Experimentally, InTaO4 (P2/c) has a volume of 11.98 Å³/atom (diffraction).
Task: estimate the MACE-MPA-0 (machine-learned potential) result for wolframite InTaO4 [P2/c].
Answer: volume 12.5 Å³ per atom

Q: What does DFT (r2SCAN) give for tetragonal O₆Rh₂W [P4₂/mnm]?
A: The volume is 10.8 Å³ per atom.